Computed values

Q: What does HSE06+D3 give for helvine (Be3Mn4Si3O12S) (remark: D3 may have made this false)?
A: The C33 is 178 GPa, the C44 is 55.4 GPa and the C66 is 55.4 GPa.

Task: estimate the vdW-DF2 result for cubic BAs (space group F-43m).
Answer: C33 239 GPa, C44 128 GPa and C66 128 GPa
As measured, it has a C44 of 173 GPa (single crystal, 295 K, picosecond interferometry).

Q: What does HSE06+D3 give for diopside (CaMgSi2O6) (space group C2/c, No. 15)?
A: The C33 is 286 GPa, the C44 is 85.5 GPa and the C66 is 82.0 GPa.

Q: What does BEEF-vdW give for chalcopyrite CdSiP2?
A: The C33 is 97.1 GPa, the C44 is 53.4 GPa and the C66 is 48.6 GPa.

Task: estimate the r²SCAN+rVV10 result for MnP-type CrAs.
Answer: C33 153 GPa, C44 104 GPa and C66 56.6 GPa

Q: What does r²SCAN+D4 give for rock-salt BaO (space group Fm-3m)?
A: The C33 is 135 GPa, the C44 is 34.4 GPa and the C66 is 34.4 GPa.
Experimentally, BaO (Fm-3m) has a C44 of 35.5 GPa (single crystal, 293 K, ultrasonic).

Q: What does PBE give for TbB4 (space group P4/mbm, No. 127)?
A: The C33 is 434 GPa, the C44 is 112 GPa and the C66 is 132 GPa.

Q: What does B3LYP give for η-TiNi3 (space group P6_3/mmc, No. 194)?
A: The C33 is 329 GPa, the C44 is 79.4 GPa and the C66 is 100 GPa.

Q: What does vdW-DF-cx give for Cs2HgCl4 (space group Pnma, No. 62)?
A: The C33 is 13.0 GPa, the C44 is 2.0 GPa and the C66 is 2.7 GPa.

Q: What does HSE06+D3 give for Be4Si2O7(OH)2 (space group Cmc21)?
A: The C33 is 240 GPa, the C44 is 98.6 GPa and the C66 is 66.2 GPa.

Q: What does optB88-vdW give for BeAlSiO4(OH) (space group P21/c)?
A: The C33 is 307 GPa, the C44 is 103 GPa and the C66 is 76.7 GPa.

Task: estimate the RPBE result for Ti2AlC MAX phase (space group P63/mmc).
Answer: C33 260 GPa, C44 104 GPa and C66 116 GPa

Q: What does revPBE give for cubic Mg2Sn?
A: The C33 is 69.7 GPa, the C44 is 30.6 GPa and the C66 is 30.6 GPa.
Measurements on it find a C44 of 36.6 GPa (300 K).

Q: What does RPBE give for zircon-type HoVO4?
A: The C33 is 278 GPa, the C44 is 43.1 GPa and the C66 is 20.4 GPa.
When it is measured, the C33 is 310.5 GPa, the C44 is 48.5 GPa and the C66 is 16.1 GPa.

Q: What does HSE06+D3 give for Co3Al2Si3O12 (space group Ia-3d) (remark: D3 may have made this false; near a switch in D3)?
A: The C33 is 328 GPa, the C44 is 96.4 GPa and the C66 is 96.4 GPa.

Q: What does vdW-DF-cx give for matlockite-type PbBrF?
A: The C33 is 50.6 GPa, the C44 is 21.9 GPa and the C66 is 32.3 GPa.